Ga4SbAs3 in P3m1, no. 156 / PBE+D4 / cell volume per atom 24.4 A^3/atom
GeSi5C6 in P3m1, no. 156, -3% uniaxial strain parallel to [11-20] / GFN1-xTB (tight binding) / cell volume per atom 11.2 A^3/atom
GaAlN2 in P3m1, no. 156, (0001)-plane biaxial strain: +1% / PET-OMat-S (machine-learned potential) / cell volume per atom 11.4 A^3/atom
Nb4AsP3 in C2, no. 5, (010)-plane biaxial strain: +0.75% / PET-MAD-S 1.6 (machine-learned potential) / cell volume per atom 16.5 A^3/atom
CuZnO2 in C2/m, no. 12 / r²SCAN / cell volume per atom 9.5 A^3/atom
Hg3Zn3SeTe5 in P3m1, +0.5% biaxial strain in the (0001) plane / GGA-PBEsol / cell volume per atom 30.3 A^3/atom
CsRbAgBiCl6 in F-43m, no. 216 / GGA-PBEsol / cell volume per atom 30.2 A^3/atom
3R-gallium selenide, (0001)-plane biaxial strain: -2% / PET-OMAD-S+D3(BJ) (machine-learned potential) / cell volume per atom 22.2 A^3/atom [measured: unstrained GaSe (P63/mmc): volume 24.13 Å³/atom (diffraction)]
SnSiO4 in P2_1, no. 4, (010)-plane biaxial strain: +0.5% / SevenNet-l3i5+D3(BJ) (machine-learned potential) / cell volume per atom 14.4 A^3/atom
Pt6AgIn in P4/mmm, no. 123, (110)-plane biaxial strain: -2% / MACE-MPA-0 (machine-learned potential) / cell volume per atom 16.0 A^3/atom
wurtzite cadmium selenide in P6_3mc, no. 186 / r2SCAN+D3(BJ) / cell volume per atom 28.4 A^3/atom [measured: volume 28.05 Å³/atom (diffraction)]
TiHfSe2Te2 in Pm, no. 6 / optB88-vdW / cell volume per atom 27.2 A^3/atom
BaSrZrTiO6 in Pmm2, no. 25 / MACE-MPA-0 (machine-learned potential) / cell volume per atom 14.1 A^3/atom
Sn2ScTaO6 in Fm-3m, at 10 GPa / GGA-PBEsol / cell volume per atom 12.5 A^3/atom
face-centered cubic potassium / PET-MAD-S 1.6 (machine-learned potential) / cell volume per atom 76.7 A^3/atom [measured: K (Im-3m): volume 72.23 Å³/atom (78 K, diffraction)]
hcp copper / EAM (force field) / cell volume per atom 12.0 A^3/atom [measured: Cu (Fm-3m): volume 11.81 Å³/atom (diffraction)]
In2Al2BN5 in R3m, no. 160 / GGA-PBE / cell volume per atom 11.8 A^3/atom
Ta5NbC6 in P-6, no. 174, pressurized to 1.5 GPa / MACE-MPA-0 (machine-learned potential) / cell volume per atom 12.2 A^3/atom
rhombohedral BTO / PW91 / cell volume per atom 13.4 A^3/atom [measured: volume 12.84 Å³/atom (diffraction)]
Ga6P2As3Sb in Cm, no. 8 / GFN1-xTB (tight binding) / cell volume per atom 24.2 A^3/atom
Cd2SeTe in P3m1 / PET-OMAD-S+D3(BJ) (machine-learned potential) / cell volume per atom 30.0 A^3/atom
AlB3P4 in Imm2, no. 44 / PET-OMat-S+D3(BJ) (machine-learned potential) / cell volume per atom 17.5 A^3/atom
Li2InGaO4 in P2/m, no. 10 / MACE-MPA-0 (machine-learned potential) / cell volume per atom 10.2 A^3/atom
MoTaW2 in P4/mmm, no. 123 / EAM (force field) / cell volume per atom 16.3 A^3/atom